Calculated properties

## cubic Ba2BiTaO6 [Fm-3m]
GW (G0W0 from PBE) results
computed Eg: 3.59 eV
lab value: Ba2BiTaO6 (R-3): band gap 3.2 eV (film, 40 nm, optical absorption)